compound, symmetry, lab value, theory, remark, result
ferberite (FeWO4), P2/c, -, PBEsol, in its own antiferromagnetic order, net magnetization 0.0 μB per atom
CdSiP2 chalcopyrite, -, -, optB88-vdW, -, C33 100 GPa; C44 53.0 GPa; C66 49.5 GPa
VOCl, Pmmn, "ordered moment = 1.48 μB (orthorhombic, for V, 4 K)", MS2, -, site-resolved spin magnetic moment of V 1.48 μB
cubic CeO2, -, bulk modulus = 220 GPa (fluorite), r²SCAN0, -, K0 219 GPa
CsCl-type TiOs, -, -, r²SCAN, -, heat of formation -0.8 eV per atom
ZrS3, P21/m, "highest zone-centre phonon = 530 cm⁻¹ (ZrSe3 type, Ag mode, S-S pair stretch, Raman)", PBE, without LO-TO splitting, highest-frequency Γ mode without LO–TO splitting 519 cm^-1
cubic UO2, -, "formation enthalpy = -3.745 eV/atom (CaF2 type, 298 K)", r²SCAN+D4, -, heat of formation -3.7 eV per atom
NaAl11O17, P63/mmc, volume = 10.53 Å³/atom (diffraction), AM05, -, volume 11 Å³/atom
Hf3Si2, P4/mbm, "a = 6.988, c = 3.675 Å (X-ray diffraction)", PBE, -, unit-cell edge length a 7.030 Å; lattice parameter c 3.670 Å
modified-fluorite RuO2, -, -, HSE06, in its own antiferromagnetic order, net magnetization 0.0 μB per atom
CuCrO2, R-3m, -, PBE, the highest polar mode's, zone-center transverse-optic mode frequency ωTO 648 cm^-1
LaPdBi, F-43m, -, PBE, -, K0 70 GPa